Computed values

Measurements on Li2CaGeO4 (I-42m) find a volume of 10.89 Å³/atom (diffraction). At the DFT (r2SCAN) level, Li₂CaGeO₄ in I4̄2m, #121 shows a V/N of 10.8 A^3/atom.

Measurements on Tl2Hg3S4 (C2/c) find a volume of 25.07 Å³/atom (293 K, diffraction). At the r2SCAN+rVV10 level, Tl₂Hg₃S₄ in C2/c, #15 shows a V/N of 25.5 A^3/atom.

According to hybrid DFT (HSE06), HfMoN2 in P-6m2 has a V/N of 10.8 A^3/atom.

When PtS2 (P-3m1) is measured, the volume is 18.26 Å³/atom (diffraction). According to r2SCAN+rVV10, 1T-PtS₂ in P3̄m1, #164 has a V/N of 18.7 A^3/atom.

According to DFT (r2SCAN), Nb9Co4Ge in I4/mcm has a V/N of 15.6 A^3/atom.

At the DFT (r2SCAN) level, LiY₄Al₃ in I4/mmm, #139 shows a V/N of 23.9 A^3/atom.

According to DFT (r2SCAN), SrCa₅O₆ in C2/m, #12 has a V/N of 14.3 A^3/atom.

In the lab, YN (Fm-3m) shows a volume of 14.65 Å³/atom (diffraction). At the DFT (r2SCAN) level, rocksalt YN shows a V/N of 14.7 A^3/atom.

At the DFT (r2SCAN) level, Sc3Mg4Al in I4/mmm shows a V/N of 22.2 A^3/atom.

At the r2SCAN+rVV10 level, ErO(OH) in P21/m shows a V/N of 10.5 A^3/atom.

According to DFT (r2SCAN), Ca₃GdTe₄ in Pmmm, #47 has a V/N of 31.6 A^3/atom.

According to r2SCAN+rVV10, AgZn₂InTe₄ in I4̄, #82 has a V/N of 30.7 A^3/atom.

When ZnMoTeO6 (P21212) is measured, the volume is 13.16 Å³/atom (293 K, diffraction). According to r2SCAN+D4, ZnMoTeO₆ in P2₁2₁2, #18 has a V/N of 13.2 A^3/atom.

Experiment gives Lu2MgS4 (Fd-3m) a volume of 23.44 Å³/atom (diffraction). According to hybrid DFT (HSE06), Lu2MgS4 in Pnma has a V/N of 23.6 A^3/atom.

At the DFT (r2SCAN) level, Ti3V2Ge3 in P63/mcm shows a V/N of 15.1 A^3/atom.

Measurements on MoS2 (R3m) find a volume of 17.73 Å³/atom (diffraction). According to r2SCAN+rVV10, 1T-MoS₂ has a V/N of 17.9 A^3/atom.